Computed values

Sn4S2Se3Te3 [P3m1, no. 156] by PBE+D3(BJ) → energy of formation -0.28 eV/atom
BaPbTi2O6 [P4/mmm, no. 123], on the lattice of BaPbHf2O6 by PBEsol → mean distance to the nearest neighbour 2.224 Å, mean distance from the Ti site to its 6 nearest neighbours 2.063 Å
Li2HgI4 [I-4, no. 82] by r2SCAN (remark: doubtful) → lattice constant c 12.85 Å
In3GaSe4 [Cmmm, no. 65] by PBE (remark: doubtful: it includes the strain energy of another functional's geometry) → energy of formation -0.44 eV/atom
gamma-magnesium hydride [Pbcn, no. 60], started as Pca21 by PBEsol (remark: without LO-TO splitting) → top optical phonon 1454 cm-1
platinum diselenide, sheet, -2% biaxial strain in its plane by r2SCAN → electron affinity 4.37 eV
NiMn2Se4 [Fd-3m, no. 227], +0.75% uniaxial strain along [001] by PBE (remark: doubtful) → volume 19.5 Å³/atom
cesium hexabromoplatinate [Fm-3m, no. 225], on the lattice of Cs2PtCl6 by r2SCAN (remark: without LO-TO splitting) → top optical phonon 233 cm-1
Zn4SeS3 [P-43m, no. 215] by PBEsol+D3(BJ) → Poisson's ratio (Hill average) 0.321, longitudinal speed of sound in a polycrystal 5.168 km/s, transverse speed of sound in a polycrystal 2.653 km/s, elastic Debye temperature 329.2 K
beta-germanium telluride by rVV10 → lattice constant a 6.094 Å, density 5.878 g/cm³, mean distance to the nearest neighbour 3.047 Å, shortest distance from Ge to another atom 3.047 Å; vs measured: a = 6.01 Å (β, rock-salt, high-temperature phase, stable above 630-700 K), density 6.16 g/cm³ (cubic, 298 K)
InGa2N3 [Imm2] by PBE → volume 13.1 Å³/atom
BaSrF2Cl2 [Imma, no. 74], +1.5% uniaxial strain along [001], other dimensions held by HSE06@PBE → theoretical smallest direct gap 7.103 eV
rock-salt potassium iodide by SCAN → volume 44.0 Å³/atom; vs measured: volume 43.78 Å³/atom (diffraction)
Li8RhO6 [P6_3cm, no. 185] by MACE-MPA-0 (machine-learned potential) → bulk modulus 76 GPa
ZnB2CSi [Pmn21], at 4.5 GPa by PBE → density of states within about 0.2 eV of the Fermi level 0.131 states/eV per atom
Cd2SSe [P4/mmm, no. 123], started as P4/mmm by TPSS → volume 22.0 Å³/atom
TiAu2 [I4/mmm], +1.6% biaxial strain in the (001) plane by LDA → net moment 0.00 μB/atom
MgVF5 [C2/c, no. 15] by PBE+U → energy of formation -3.47 eV/atom
InGaO3 [R3c, no. 161], +4.5% uniaxial strain along [0001], other dimensions held by r2SCAN → theoretical band gap 2.11 eV; vs measured: unstrained InGaO3 (β-Ga2O3 type, C2/m): band gap 3.3 eV (approximate)
YFe2Si2 [I4/mmm] by PBEsol → elastic constant C33 228.0 GPa, elastic constant C44 95.70 GPa, Poisson's ratio (Hill average) 0.262, longitudinal speed of sound in a polycrystal 6.783 km/s, transverse speed of sound in a polycrystal 3.854 km/s, elastic Debye temperature 523.4 K
wurtzite indium phosphide [P6_3mc, no. 186], +1% uniaxial strain along [0001] by r2SCAN+D4 → lowest optical phonon at the zone centre (negative if imaginary) 54.14 cm⁻¹
lithium [Fm-3m, no. 225] by MACE-MPA-0 (machine-learned potential) → shear modulus (Hill average) 3.91 GPa, Young's modulus (Hill average) 10.65 GPa, elastic constant C11 13.29 GPa, elastic constant C12 12.69 GPa, elastic constant C44 11.62 GPa, Poisson's ratio (Hill average) 0.362; vs measured: Li (Im-3m): shear modulus 4 GPa (298 K, Hill average of elastic constants measured by nanoindentation); Li (phase not stated): Young's modulus 11.47 GPa (83 K), Poisson's ratio 0.359 (83 K)
face-centered cubic tungsten by AM05 → density of states within about 0.2 eV of the Fermi level 1.249 states/eV per atom, mean Fermi velocity 4.861 10⁵ m/s
CuAu-I ordered InGaAs2 [P-4m2, no. 115] by LDA (remark: doubtful: the run may have ended in a false, metastable or unconverged electronic or spin state) → shear modulus (Hill average) 31.64 GPa, Young's modulus (Hill average) 81.66 GPa, elastic constant C11 107.9 GPa, elastic constant C12 36.25 GPa, Poisson's ratio (Hill average) 0.290, Vickers hardness (empirical estimate) 4.777 GPa